hybrid DFT (HSE06) predicts that monoclinic SiGe (space group Cm) (+0.8% biaxial strain in the (010) plane) has a calculated band-gap energy of 1.1 eV. As measured, Si0.5Ge0.5 (alloy, amorphous) has an optical gap of 1.45 eV (film, hydrogenated a-Si,Ge:H, about 50 at.% Ge, glow discharge, Tauc plot).
HSE06@PBE gives rhombohedral InTe (space group R3m) (+1.2% biaxial strain in the (0001) plane) (remark: doubtful: the gap is so narrow that the bands may be crossed or inverted) a calculated band-gap energy of 0.1 eV. In experiments on unstrained InTe (I4/mcm), the band gap is 0.22 eV (polycrystal, optical absorption).
hybrid DFT (HSE06) gives cubic Ga4As3P (space group P-43m) (on the lattice of Al4As3P) a calculated band-gap energy of 1.4 eV. As measured, Ga4As3P (alloy, F-43m) has a band gap of 1.72 eV (film, photoluminescence).
HSEsol gives an isolated sheet of GeSb2Se2Te2 a calculated band-gap energy of 0.7 eV.
DFT-LDA gives tetragonal Mg2CdCuO4 (space group P4mm) a calculated band-gap energy of 0.0 eV.
WC gives AlB2 (space group P6/mmm) (+0.75% biaxial strain in the (10-10) plane) a calculated band-gap energy of 0.0 eV.
SCAN predicts that B5P3Sb2 (space group R3m) has a calculated band-gap energy of 0.4 eV.
DFT-LDA predicts that Mg3Cd4HgTe8 (space group Pm) has a calculated band-gap energy of 0.8 eV.
DFT (PBEsol) predicts that an isolated sheet of PdPtAsI (+2% biaxial strain in its plane) has a calculated band-gap energy of 0.0 eV.
PBE+D3 gives Al2B2N2AsP (space group P-6m2) (+3.6% shear strain between [11-20] and [0001]) (remark: doubtful: the gap is so narrow that the bands may be crossed or inverted) a calculated band-gap energy of 0.1 eV.
DFT (PBEsol) predicts that cubic Cs2KInI6 (space group Fm-3m) (+2.4% biaxial strain in the (001) plane) has a calculated band-gap energy of 1.3 eV.
DFT (PBE) predicts that SnSi4C5 (space group I-4m2) (+1.8% shear strain between [100] and [001]) has a calculated band-gap energy of 1.1 eV.
DFT (r2SCAN) gives TaWS2Se2 (space group P3m1) (-2.4% biaxial strain in the (0001) plane) a calculated band-gap energy of 0.0 eV.
TASK predicts that tetragonal NaMnBi (space group P4/nmm) (-1.5% biaxial strain in the (110) plane) has a calculated band-gap energy of 1.4 eV.
LAK gives monoclinic CdSnO3 (space group C2/m) (-3% biaxial strain in the (001) plane, other dimensions held) a calculated band-gap energy of 1.5 eV. Experiment gives unstrained CdSnO3 (perovskite) a band gap of 3.0 eV.
PW91 predicts that rhombohedral AlBAs2 (space group R3m) (on the lattice of AlBP2) (remark: doubtful: the gap is so narrow that the bands may be crossed or inverted) has a calculated band-gap energy of 0.1 eV.